Compound & Symmetry & Case & Functional & Remark & Result & lab value \\
\hline
β-FeB & Pnma & +1.6% biaxial strain in the (001) plane, other dimensions held & BLYP & - & net magnetization 0.6 Bohr magnetons per atom & unstrained FeB (Pnma): saturation moment per atom = 0.56 μB (extrapolated to 0 K) \\
CLuRh$_{3}$ & Pm-3m & - & DFT (PBE) & - & calculated band gap 0.0 eV & - \\
Zn2HfSnO6 & R3 & - & SevenNet-0 (machine-learned potential) & - & lowest optical phonon frequency at Γ (imaginary shown as negative) 78.54 cm^-1 & - \\
FeLa$_{2}$LiO$_{6}$ & R-3 & - & DFT (PBEsol) & - & mean atomic volume 11 Å³/atom & - \\
Al$_{3}$Co & P4/mmm & +2.4% uniaxial deformation along [100], cell otherwise fixed & EAM (force field) & - & strain energy 4.004 meV per atom; uniaxial tensile stress (negative in compression) 3.384 GPa & - \\
CaO$_{3}$W & Pm-3m & - & PET-OMAD-S (machine-learned potential) & - & lowest optical phonon frequency at Γ (imaginary shown as negative) -89.32 cm^-1 & - \\
GePt$_{2}$SiTi$_{2}$ & R3m & biaxial ε$_{∥}$ = -1%, (11-20) plane & DFT (PBEsol) & - & mean atomic volume 17 Å³/atom & - \\
ScHS2 & Cmc21 & - & PBE+D3(BJ) & - & mean atomic volume 19 Å³/atom & - \\
6H-SiC & P63mc & -1% biaxial strain in the (10-10) plane & HSE06@PBE & - & calculated band gap 2.9 eV & unstrained SiC (6H, P63mc): band gap = 3.0 eV (indirect) \\
Pb2ZrRuO6 & P4mm & at 8 GPa & DFT (r2SCAN) & - & density 9.090 g/cm^3; average distance from each atom to its closest neighbor 2.091 Å; smallest separation between any lead atom and another atom 2.603 Å & - \\
WNb2ReS8 & P-6m2 & - & optB86b-vdW & doubtful: it includes the strain energy of another functional's geometry & heat of formation -1.0 eV per atom & - \\
Cu$_{3}$In$_{2}$O$_{6}$Sc & C2/m & - & vdW-DF-cx & - & electron effective mass 0.57 mₑ & - \\
ScAlN2 & R-3m & - & DFT (PBEsol) & without LO-TO splitting & highest Γ-point phonon frequency 681 cm^-1 & - \\
ferroelectric orthorhombic O$_{2}$Zr & - & - & PET-OMat-S (machine-learned potential) & - & mean atomic volume 12 Å³/atom & volume = 11.28 Å³/atom (diffraction) \\
cubic InN & - & biaxial ε$_{∥}$ = -1.6%, (001) plane & PET-MAD-S 1.6 (machine-learned potential) & - & mean atomic volume 15 Å³/atom & unstrained InN (P63mc): volume = 15.39 Å³/atom (diffraction) \\
N$_{6}$Ti$_{5}$Zr & C2/m & biaxial ε$_{∥}$ = -1%, (001) plane & PET-OMat-S (machine-learned potential) & - & mean atomic volume 10 Å³/atom & - \\
Cl$_{11}$CoNaZr$_{2}$ & C2/m & - & hybrid DFT (HSE06) & - & largest single-site spin moment (m$_{max}$) 2.717 Bohr magnetons & - \\
gamma-HTi & P4$_{2}$/mmc & - & DFT (PBE) & - & density of states within about 0.2 eV of the Fermi energy 0.590 states/eV per atom; average Fermi velocity 2.414 10⁵ m/s & - \\
2H-AlP & - & - & BLYP & - & calculated band gap 2.2 eV & AlP (F-43m): band gap = 2.5 eV \\
MoS$_{4}$W & P-6m2 & - & PET-OMat-S+D3(BJ) (machine-learned potential) & - & mean atomic volume 18 Å³/atom & - \\
NiAs-type NiS & - & - & DFT (PBEsol) & - & heat of formation -0.4 eV per atom & formation enthalpy = -92.8 kJ/mol (NiAs type, 298 K) \\
Co$_{2}$PdSi$_{6}$ & P-3m1 & - & PET-OMat-S (machine-learned potential) & - & C44 55.53 GPa; ν$_{VRH}$ 0.352; longitudinal acoustic velocity (polycrystalline average) 6.209 km s⁻¹; v$_{t}$ (polycrystal) 2.966 km s⁻¹; Debye characteristic temperature from elastic data 413.5 K & - \\
Cd$_{2}$SSe & R3m & - & Stillinger-Weber (force field) & - & mean atomic volume 26 Å³/atom & - \\
AlGaO$_{3}$ & R3c & biaxial ε$_{∥}$ = +1.6%, (0001) plane & MACE-MPA-0 (machine-learned potential) & - & mean atomic volume 10 Å³/atom & - \\